Calculated properties

PET-OMat-S (machine-learned potential) run on Pt2B (P6_3/mmc), +2.25% shear strain between [0001] and [11-20] (remark: without LO-TO splitting) finished: ω_max(Γ) = 474 cm^-1
MACE-MPA-0 (machine-learned potential) run on KNa2POS3 (Cm), +4.5% biaxial strain in the (001) plane finished: E_strain = 1.940 meV per atom, average in-plane stress (σ_xx + σ_yy)/2 (tensile > 0) = 0.213 GPa
hybrid DFT (HSE06) run on Sn4PN7 (R3) finished: calculated band gap = 1.43 eV
DD-RSH-CAM run on MgLa2O4 (Imma), on the lattice of MgY2O4 finished: calculated band gap = 4.88 eV
DFT-LDA run on Mg2BeHgZn2Te6 (C2) finished: calculated E_g (direct) = 1.156 eV
hybrid DFT (HSE06) run on cubic antiperovskite K3AuO finished: calculated band gap = 1.46 eV
hybrid DFT (HSE06) run on AgCu2VSe4 (P-42m) finished: mean atomic volume = 25.0 Å³/atom
DFT-LDA run on Al4SiO8 (C2/m) (remark: doubtful: it includes the strain energy of another functional's geometry) finished: E_form = -3.36 eV atom⁻¹
DFT (PBEsol) run on MgZn3Cl8 (C2) finished: longitudinal sound speed in the polycrystalline material = 2.152 km s⁻¹, polycrystalline transverse sound velocity = 1.294 km s⁻¹, Debye temperature from elastic constants = 142.2 K
hybrid DFT (HSE06) run on GaAl2N3 (P-3m1), -1% uniaxial strain along [11-20] finished: calculated band gap = 4.29 eV [lab value: GaAl2N3 (alloy, P63mc): band gap = 4.87 eV (film, optical transmittance and reflectance)]
DFT (r2SCAN) run on Rb2SrOsO6 (Fm-3m) finished: Hill-averaged Poisson ratio = 0.275, longitudinal sound speed in the polycrystalline material = 4.953 km s⁻¹, polycrystalline transverse sound velocity = 2.759 km s⁻¹, Debye temperature from elastic constants = 361.6 K
PBEsol on HSE06 bands+SOC run on Mg2SeTe (R-3m), -1.6% biaxial strain in the (0001) plane finished: directionally averaged electron mobility at room temperature = 192.5 cm2/V·s, mean mobility of electrons parallel to the strained plane at room temperature = 191.7 cm2/V·s, electron mobility perpendicular to the strained plane at room temperature = 194.1 cm2/V·s, isotropically averaged hole mobility (T = 300 K) = 69.56 cm2/V·s, mean mobility of holes parallel to the strained plane at room temperature = 100.6 cm2/V·s, 300 K hole mobility in the direction normal to the strained plane = 7.581 cm2/V·s
OFR2 run on Y2TeSe (P4mm) finished: DOS near E_F (about ±0.2 eV) = 0.472 states/eV per atom, mean Fermi velocity ⟨v_F⟩ = 5.426 10⁵ m/s
r2SCAN+D3(BJ) run on hcp Cd (remark: doubtful: the k-mesh, or the interpolation on it, may be too coarse) finished: DOS near E_F (about ±0.2 eV) = 0.204 states/eV per atom, mean Fermi velocity ⟨v_F⟩ = 15.02 10⁵ m/s
r2SCAN+rVV10 run on SnSi2P3 (P1) finished: hole effective mass (harmonic mean over directions) = 0.368 m0, highest Gamma-point phonon wavenumber of the calculated cell = 515.6 cm^-1, SnP–SiP mixing energy (R3m endmembers as reference) = 21.27 meV per atom
DFT (r2SCAN) run on Ta2MoN3 (R32), +2% uniaxial strain along [0001], other dimensions held finished: mean nearest-neighbour distance = 2.219 angstrom, min. N–1NN distance = 2.215 angstrom, longest center-to-vertex distance in the N coordination polyhedron = 2.236 angstrom